Calculated properties

Q: What does r2SCAN give for monoclinic HgBa2O2I2 (space group No. 12)?
A: The atomic volume is 29.6 Å³/atom.

Task: estimate the r2SCAN+U result for orthorhombic Fe2Ca3O5Cl2 (space group No. 44).
Answer: atomic volume 14.5 Å³/atom

Q: What does r2SCAN give for wurtzite-stannite Cu2ZnGeS4 (space group Pmn21)?
A: The atomic volume is 18.5 Å³/atom.

Q: What does r2SCAN+U give for Rb2MoF6 (space group I4/mmm)?
A: The atomic volume is 18.1 Å³/atom.

Q: What does r2SCAN+rVV10 give for rhombohedral InSc3O6 (space group No. 146)?
A: The atomic volume is 11.9 Å³/atom.

Task: estimate the r2SCAN+U+rVV10 result for Fe2TcO3Cl4 (space group Immm).
Answer: atomic volume 17.3 Å³/atom

Task: estimate the PBE result for hexagonal AlBeIr (space group No. 189).
Answer: atomic volume 12.8 Å³/atom

Q: What does r2SCAN+U give for trigonal VMnAsO6 (space group No. 149)?
A: The atomic volume is 10.5 Å³/atom.

Q: What does r2SCAN+U give for orthorhombic InNiNa2F7 (space group No. 62)?
A: The atomic volume is 12.7 Å³/atom.

Q: What does r2SCAN+rVV10 give for triclinic Bi2SrNa2O5 (space group No. 1)?
A: The atomic volume is 16.3 Å³/atom.

Task: estimate the r2SCAN+rVV10 result for KMgInSb2 (space group Pmc21).
Answer: atomic volume 32.6 Å³/atom

Task: estimate the PBE result for hexagonal Al6CeLi3 (space group No. 191).
Answer: atomic volume 19.1 Å³/atom

Q: What does r2SCAN+U give for orthorhombic MoMn2Cl6 (space group No. 58)?
A: The atomic volume is 24.0 Å³/atom.

Q: What does r2SCAN give for hexagonal TbO3H3 (space group No. 176)?
A: The atomic volume is 8.7 Å³/atom.
In experiments on it, the volume is 8.86 Å³/atom (diffraction).

Task: estimate the r2SCAN result for orthorhombic Cu5LiSi2 (space group No. 25).
Answer: atomic volume 11.7 Å³/atom

Q: What does PBE+D3 give for triclinic P4S13 (space group No. 1)?
A: The atomic volume is 27.2 Å³/atom.

Task: estimate the r2SCAN+rVV10 result for cubic PbKCl3.
Answer: atomic volume 35.3 Å³/atom

Task: estimate the rev-vdW-DF2 result for tetragonal MgKSb (space group No. 129).
Answer: atomic volume 31.5 Å³/atom
In experiments on it, the volume is 31.65 Å³/atom (diffraction).

Task: estimate the r2SCAN result for hexagonal Be3OsV2 (space group No. 194).
Answer: atomic volume 11.1 Å³/atom

Task: estimate the r2SCAN+U result for triclinic FeMg3O4 (space group No. 2).
Answer: atomic volume 9.6 Å³/atom

Q: What does r2SCAN give for cubic Ru2SiS4 (space group No. 227)?
A: The atomic volume is 16.9 Å³/atom.

Q: What does r2SCAN give for trigonal MnGe4Te5 (space group No. 156)?
A: The atomic volume is 30.0 Å³/atom.

Q: What does r2SCAN give for triclinic BAsO3 (space group No. 1)?
A: The atomic volume is 23.3 Å³/atom.

Task: estimate the PBE result for orthorhombic Cr3C (space group No. 62).
Answer: atomic volume 9.7 Å³/atom

Q: What does r2SCAN give for orthorhombic CrLiSe2 (space group No. 62)?
A: The atomic volume is 18.1 Å³/atom.

Q: What does r2SCAN give for monoclinic CeNa3F7 (space group No. 8)?
A: The atomic volume is 14.9 Å³/atom.

Task: estimate the HSE06 result for beta-ScO2H.
Answer: atomic volume 9.5 Å³/atom

Task: estimate the r2SCAN result for orthorhombic CaB2C4 (space group No. 38).
Answer: atomic volume 11.3 Å³/atom

Task: estimate the r2SCAN+U result for MnF3 (space group C2/m).
Answer: atomic volume 12.0 Å³/atom
Experimentally, MnF3 (C2/c) has a volume of 12.55 Å³/atom (diffraction).

Q: What does PBE give for tetragonal TlLiTe2 (space group No. 122)?
A: The atomic volume is 35.3 Å³/atom.

Q: What does r2SCAN+rVV10 give for tetragonal SnI2F2 (space group No. 139)?
A: The atomic volume is 29.0 Å³/atom.

Task: estimate the r2SCAN result for Li2Cu3GaSi2 (space group Amm2).
Answer: atomic volume 14.7 Å³/atom